Within PBE0, 2H-SnS₂ is found to have a bulk modulus of 18 GPa. Measurements on it find a bulk modulus of 27.9 GPa.

Within BLYP, berthierite (FeSb₂S₄) (remark: it relaxed far from the starting structure) is found to have a volume of 39.6 Å³/atom. In the lab, it shows a volume of 21.65 Å³/atom (diffraction).

Fe₂Ge₃ (iron germanide) (P4̄c2) was studied in vdW-DF2, where its net moment equals 0.00 μB/atom.

Within PBE+D3, anti-NiAs-type CrH is found to have a lattice constant a of 2.645 Å and a lattice constant c of 4.301 Å. When it is measured, a = 2.719, c = 4.433 Å (powder, 8 K, neutron diffraction).

SmCrO3 (Pnma) was studied in BLYP (remark: 4f levels left out), where its calculated least direct gap equals 1.55 eV.

Within r²SCAN+D3, Ce₆Si₄S₁₇ (P1̄) is found to have a net moment of 0.07 μB/atom.

Pb4FeSb6S14 (P21/c) was studied in r²SCAN+D4, where its isotropic shear modulus equals 16.7 GPa, its isotropic Young's modulus equals 43.1 GPa, its isotropic Poisson's ratio equals 0.291, its elastic constant C11 equals 51.4 GPa, its elastic constant C12 equals 20.8 GPa and its elastic constant C13 equals 30.2 GPa.

Within r²SCAN+rVV10, Bi₂O₂Se (I4/mmm) is found to have a volume of 18.3 Å³/atom. In experiments on it, the volume is 18.49 Å³/atom (diffraction).

rock-salt SrS (Fm-3m) (on the r2SCAN+rVV10 structure) was studied in r²SCAN+rVV10 with independent particles and r²SCAN+rVV10's gap, where its electronic permittivity equals 4.59. In the lab, SrS (Fm-3m) shows an electronic permittivity of 4.4 (rock-salt).

PtS (platinum sulfide) (P4₂/mmc) (geometry optimized with r2SCAN) was studied in evGW0, where its calculated band gap equals 1.54 eV. As measured, it has an optical gap of 0.8 eV (300 K, direct).

Within vdW-DF-cx, Al₂Co₃Si₃O₁₂ garnet is found to have an energy of formation of -2.24 eV/atom.

euclase (BeAlSiO₅H) was studied in PBE0, where its calculated least direct gap equals 8.43 eV.

Within optB86b-vdW, rock salt SnTe (Fm3̄m) is found to have a bulk modulus of 44 GPa. Experimentally, SnTe (Fm-3m) has a bulk modulus of 44.7 GPa (cubic, single crystal, 150 K, from single-crystal elastic constants).

fluorite CdF2 (Fm-3m) was studied in DFT-PBE, where its volume equals 13.7 Å³/atom. In the lab, CdF2 (Fm-3m) shows a volume of 13.03 Å³/atom (diffraction).

ZnAl2O4 spinel (Fd-3m) (on the r2SCAN structure) was studied in HSE06 with spin-orbit coupling, where its calculated least direct gap equals 5.99 eV.

corundum-type Nb₂Mg₄O₉ was studied in PBE+D3, where its electronic permittivity equals 4.05.